Simulation summary

Compound, Space group, Case, Method, Remark, Result, experiment
Cd₃SeTe₂, I-4m2, -, r2SCAN+rVV10+SOC, -, V/N 32.4 Å^3/atom, -
Mg₂TiFe₃O₈, C2/c, -, PBE+U, -, net magnetic moment μ 0.00 μB/atom, -
ordered Sn₀.₅Ge₀.₅S, R-3m, -, MACE-MPA-0 (machine-learned potential), -, c44 41.22 GPa; Poisson's ratio from the Hill-averaged bulk and shear moduli 0.325; longitudinal wave velocity of the polycrystalline aggregate 4.602 km/s; aggregate shear-wave velocity VS 2.345 km/s; elastic Debye temperature θD 276.8 K, -
Bi₂OSeCl₂, P-4m2, -, PBE, -, mh* (harmonic average over directions) 0.643 m_0, -
BiSbSTe₂, R3m, +2% biaxial strain in the (0001) plane, PBE0@PBE, -, theoretical minimum direct band gap 1.142 eV, -
MoRu₂IrO₈, Pmmm, -, PBE, -, crystallographic density Dx 7.817 g/cm^3; average nearest-neighbor distance ⟨dNN⟩ 1.969 Å; lattice parameter a 3.148 Å; b lattice parameter 6.441 Å; cell parameter along the c axis 6.478 Å; average distance from the Mo site to its 6 nearest neighbors 1.986 Å, -
AuReO₄, I4₁/a, -, r²SCAN, doubtful: it relaxed to a cell whose proportions differ from the given one's by over 8%, conduction-band effective mass 0.66 m_0, -
Cr₅Te₈, P-3m1, at 1 GPa, MACE-MPA-0 (machine-learned potential), -, V/N 25.3 Å^3/atom, -
berlinite (AlPO4), P3121, -, PBEsol, -, lattice parameter a 4.987 Å; cell parameter along the c axis 11.03 Å; crystallographic density Dx 2.557 g/cm^3; average nearest-neighbor distance ⟨dNN⟩ 1.570 Å; minimum first-shell distance around O 1.534 Å; maximum first-shell bond length around oxygen 1.536 Å, "a = 4.943, c = 10.948 Å (berlinite, 293 K), density 2.556 g/cm³ (trigonal, single crystal, 298 K)"
beta-FeB, Pnma, -, vdW-DF-cx, -, DOS near EF (about ±0.2 eV) 0.811 states/eV per atom; spin polarisation near the Fermi level -75.59 %; maximum spin magnetic moment on a single atom 1.190 μB, "ordered moment 1.1 μB (for Fe, 4 K, magnetisation)"
Y₃InGa₂N₆, P3m1, -, r²SCAN, -, ΔHf -0.96 eV/atom, -
ordered Mg₀.₂Cd₀.₄Zn₀.₄Te, R3m, -, MACE-MPA-0 (machine-learned potential), -, polycrystalline shear modulus in the Voigt-Reuss-Hill approximation 14.37 GPa; Hill Young's modulus EH 38.23 GPa; c11 60.06 GPa; c12 27.74 GPa; c13 23.24 GPa; c33 69.68 GPa, -